r2SCAN predicts that a (20-3)-oriented Ti2Y3N4 surface (C2/m) has a γ_surf of 1.96 J/m^2.
r2SCANh gives lithium oxide (Fm-3m) (remark: without LO-TO splitting) a highest optical phonon frequency at Γ of 551 cm⁻¹. In the lab, it shows a highest zone-centre phonon of 520 cm⁻¹ (antifluorite, powder, Raman spectroscopy).
r2SCAN predicts that Ni5SbTe2 (I4/mmm) has a r2SCAN square-wire resistivity ρ (w = 8 nm, T = 300 K) of 26.7 uOhm cm.
r2SCAN, from the elastic constants gives CoBi6O12 (P-1) a polycrystalline P-wave velocity VP of 3.62 km/s, a shear-wave speed in the polycrystal of 1.97 km/s and a θD from the elastic constants Cij of 263 K.
r2SCAN+rVV10 gives strontium metatantalate (C2/c) a net magnetic moment μ of 0.00 μB/atom.
r2SCAN predicts that Sn4Ac5 (Cmce) has a mass density of 7.86 g/cm^3, an energy relative to the most stable decomposition products of -4 meV per atom, an E_coh per atom of 4.27 eV atom⁻¹ and a Fermi-level density of states of 0.30 per eV per atom.
r2SCAN predicts that Ga2CaLi3 (Cmcm) has a net magnetic moment μ of 0.00 μB/atom.
HSE06, on the structure from r2SCAN+U predicts that Rh2O3(II)-type ferric oxide (Pbcn) has an electronic part of the relative permittivity (εel) of 6.39. Experiment gives Fe2O3 (R-3c) an electronic permittivity of 7 (single crystal, in the basal plane, infrared reflectivity).